Computed values

Within DFT-PBEsol, CoNi2Ga3 (space group P4/mmm) (at 8 GPa) (remark: without LO-TO splitting) is found to have a highest Γ-point phonon frequency of 258 cm^-1.
rhombohedral Ca2 Ir1 Ni1 (space group R3m, no. 160) was studied in r2SCAN+D3(BJ) (remark: without LO-TO splitting), where its highest Γ-point phonon frequency equals 248 cm^-1.
tetragonal Au1 Cu2 La1 (space group P4/mmm, no. 123) (cell parameters taken from LaPd2Au) was studied in hybrid DFT (HSE06) (remark: without LO-TO splitting), where its highest Γ-point phonon frequency equals 162 cm^-1.
Within rVV10, SnSe (space group I4/mmm) (at 2 GPa) (remark: without LO-TO splitting) is found to have a highest Γ-point phonon frequency of 158 cm^-1.
Mg2CdO3 (space group P-3m1) was studied in DFT (r2SCAN) (remark: without LO-TO splitting), where its highest Γ-point phonon frequency equals 603 cm^-1.
Within PET-MAD-S 1.6 (machine-learned potential), tetragonal Ge2 Si3 Sn1 (space group I-4m2, no. 119) (-1.2% [001] uniaxial strain) (remark: without LO-TO splitting) is found to have a highest Γ-point phonon frequency of 462 cm^-1.
orthorhombic Br2 H5 N1 (space group Imm2, no. 44) (cell parameters taken from H5NCl2) was studied in rVV10 (remark: without LO-TO splitting), where its highest Γ-point phonon frequency equals 3172 cm^-1.
Within DFT-PBEsol, Cd4MgS4Se (space group R3m) (remark: without LO-TO splitting) is found to have a highest Γ-point phonon frequency of 359 cm^-1.
Nb8Ag (space group I4/mmm) (-0.5% biaxial strain in the (001) plane) was studied in DFT-PBEsol (remark: without LO-TO splitting), where its highest Γ-point phonon frequency equals 229 cm^-1.
trigonal Mg2 S3 Se1 Zn2 (space group P3m1, no. 156) was studied in PET-OMat-S (machine-learned potential) (remark: without LO-TO splitting), where its highest Γ-point phonon frequency equals 374 cm^-1.
Within DFT-PBEsol, wurtz-stannite Ag2CdSiS4 ((010) biaxial strain, ε = +2.4%) (remark: without LO-TO splitting) is found to have a highest Γ-point phonon frequency of 504 cm^-1.
Within DFT (r2SCAN), tetragonal Mg1 Ni2 Sc1 Y1 (space group I-4m2, no. 119) (cell parameters taken from MgYScPt2) (remark: without LO-TO splitting) is found to have a highest Γ-point phonon frequency of 319 cm^-1.
Within hybrid DFT (HSE06), trigonal Cs1 F6 Rb1 S1 (space group P3m1, no. 156) (remark: without LO-TO splitting) is found to have a highest Γ-point phonon frequency of 678 cm^-1.
Within DFT (r2SCAN), trigonal Bi2 In3 (space group P-3m1, no. 164) (cell parameters taken from In3Sb2) (remark: without LO-TO splitting) is found to have a highest Γ-point phonon frequency of 113 cm^-1.
orthorhombic As2 Mg1 Sn1 (space group Pna21, no. 33) was studied in DFT (r2SCAN) (remark: without LO-TO splitting), where its highest Γ-point phonon frequency equals 288 cm^-1.
Within PET-OMAD-S (machine-learned potential), rhombohedral ordered Be2Si0.5Ge0.5 (space group R-3m, no. 166) (remark: without LO-TO splitting) is found to have a highest Γ-point phonon frequency of 522 cm^-1.
Within PET-OMat-S (machine-learned potential), tetragonal Ni2 Sc3 Zn1 (space group P4/mmm, no. 123) ((100) biaxial strain, ε = -2.4%) (remark: without LO-TO splitting) is found to have a highest Γ-point phonon frequency of 268 cm^-1.
Experimentally, SiO2 (rutile (stishovite), P42/mnm) has a highest zone-centre phonon of 967 cm⁻¹ (Raman scattering). SiO2 (space group P-3m1) was studied in r2SCAN+D3(BJ) (remark: without LO-TO splitting), where its highest Γ-point phonon frequency equals 864 cm^-1.
rhombohedral Co3 Ir1 Si4 (space group R3, no. 146) was studied in DFT (r2SCAN) (remark: without LO-TO splitting), where its highest Γ-point phonon frequency equals 439 cm^-1.
Within PET-OMat-S (machine-learned potential), rhombohedral As2 In7 P2 Sb3 (space group R3m, no. 160) (+2.4% uniaxial deformation along [0001], cell otherwise fixed) (remark: without LO-TO splitting) is found to have a highest Γ-point phonon frequency of 273 cm^-1.
MgHf4InN2 (space group P-6m2) was studied in PET-MAD-S 1.6 (machine-learned potential) (remark: without LO-TO splitting), where its highest Γ-point phonon frequency equals 525 cm^-1.
Within DFT (r2SCAN), orthorhombic Ru1 Ti3 (space group Immm, no. 71) (+2% equibiaxial strain in (001), other strain components zero) (remark: without LO-TO splitting) is found to have a highest Γ-point phonon frequency of 263 cm^-1.
rhombohedral Mn3 Mo2 Si1 (space group R-3m, no. 166) was studied in DFT-PBEsol (remark: without LO-TO splitting), where its highest Γ-point phonon frequency equals 541 cm^-1.
Within DFT-PBEsol, cubic Ru1 Te1 Ti1 (space group F-43m, no. 216) (remark: without LO-TO splitting) is found to have a highest Γ-point phonon frequency of 236 cm^-1.